Simulation summary

Q: What does LDA give for ZnZr₃Ti₂ (space group P4/mmm, #123)?
A: The density of states within about 0.2 eV of the Fermi level is 1.219 states/eV per atom.

Q: What does LDA give for AgNi₂InSb (space group P3m1, #156) (same cell size and shape as CoNi₂InSb)?
A: The density of states within about 0.2 eV of the Fermi level is 0.321 states/eV per atom.

Q: What does HSE06 give for HfCu2 (space group I4/mmm)?
A: The density of states within about 0.2 eV of the Fermi level is 0.228 states/eV per atom and the mean Fermi velocity is 3.729 10⁵ m/s.

Q: What does HSE06 give for CuGePS (space group R3m, #160) (shear strain of +3.38% between the [11̄00] and [112̄0] directions) (remark: doubtful)?
A: The calculated smallest direct gap is 0.576 eV.

Task: estimate the r2SCAN result for In3Ga2P4Sb (space group R3m) (-0.8% biaxial strain in the (0001) plane).
Answer: lowest optical phonon at the zone centre (negative if imaginary) 29.07 cm⁻¹

Q: What does HSE06 give for Mg₄NiZn₃ (space group P4/mmm, #123)?
A: The calculated band gap is 0.0 eV.

Q: What does r²SCAN+D3(BJ) give for FrAgCu₂Se₂ (space group C2/m, #12) ((010)-plane biaxial strain: +1%)?
A: The static dielectric constant is 7.

Q: What does SevenNet-0 (machine-learned potential) give for PtAu₂In (space group I4̄m2, #119)?
A: The volume is 18 Å³ per atom.

Task: estimate the PBEsol result for GaAl₅N₅Sb (space group P3m1, #156).
Answer: volume 13 Å³ per atom

Task: estimate the HSE12s result for La4CuIn3 (space group Pmm2).
Answer: calculated band gap 0.0 eV

Q: What does PBEsol give for Ca₂ZnO₃ (space group Cc, #9)?
A: The volume is 15 Å³ per atom.

Task: estimate the HISS result for AgZn₂InSe₄ (space group I4̄2m, #121).
Answer: calculated band gap 2.0 eV

Q: What does PBEsol give for ZnGeAs₂ (space group C2, #5)?
A: The calculated band gap is 0.0 eV.
In the lab, ZnGeAs2 (I-42d) shows a band gap of 1.15 eV.

Q: What does PBEsol give for Mg₂C₃ (space group Pnnm, #58) ((001)-plane biaxial strain: -3.6%)?
A: The calculated smallest direct gap is 2.850 eV.

Q: What does GW (G₀W₀@r²SCAN) give for In2GaF5 (space group I4mm) (+2% uniaxial strain along [110])?
A: The calculated smallest direct gap is 4.986 eV.

Task: estimate the r2SCAN result for SrCu₄Sb₂ (space group R3̄m, #166) (same cell size and shape as SrCu₄As₂).
Answer: mean distance to the nearest neighbour 2.583 Å and mean distance from the Sb site to its 10 nearest neighbours 2.770 Å

Q: What does HISS give for wurtzite InAs (space group P6₃mc, #186) (ε = +2% along [112̄0], all other strain components zero)?
A: The calculated smallest direct gap is 0.713 eV, the energy relative to the unstrained cell is 3.805 meV/atom and the uniaxial stress, positive in tension is 2.148 GPa.
In experiments on InAs (wurtzite, P63mc), the band gap is 0.48 eV (nanostructure, 10 K, polarized photocurrent spectroscopy).

Task: estimate the r2SCAN result for In (space group I4/mmm, #139).
Answer: resistivity times mean free path, ρλ (in the basal plane) 7.782 10⁻¹⁶ Ω m² and resistivity times mean free path, ρλ (along c) 6.933 10⁻¹⁶ Ω m²

Task: estimate the r2SCAN result for MgLa₂Y (space group P4mm, #99) ((001)-plane biaxial strain: -1.6%).
Answer: density of states within about 0.2 eV of the Fermi level 1.244 states/eV per atom, mean Fermi velocity 2.942 10⁵ m/s, energy relative to the unstrained cell 1.241 meV/atom and mean in-plane stress, positive in tension -0.367 GPa

Q: What does r2SCAN give for Y3TiB8 (space group P6/mmm)?
A: The density of states within about 0.4 eV of the Fermi level is 0.283 states/eV per atom, the shear modulus (Hill average) is 166.9 GPa, the Young's modulus (Hill average) is 383.3 GPa, the elastic constant C11 is 408.9 GPa, the elastic constant C12 is 49.77 GPa and the elastic constant C13 is 91.52 GPa.

Q: What does HSE06 give for NiAl₂ (space group Cmcm, #63)?
A: The calculated band gap is 0.0 eV.

Q: What does vdW-DF2 give for BaPbSO₆ (space group P312, #149)?
A: The volume is 16 Å³ per atom.

Q: What does r2SCAN give for CsKAuP (space group P21/m)?
A: The electron effective mass is 0.37 electron masses.

Q: What does LDA give for Pb₂Hg₂S₃Se (space group R3̄m, #166)?
A: The formation energy is -0.4 eV per atom.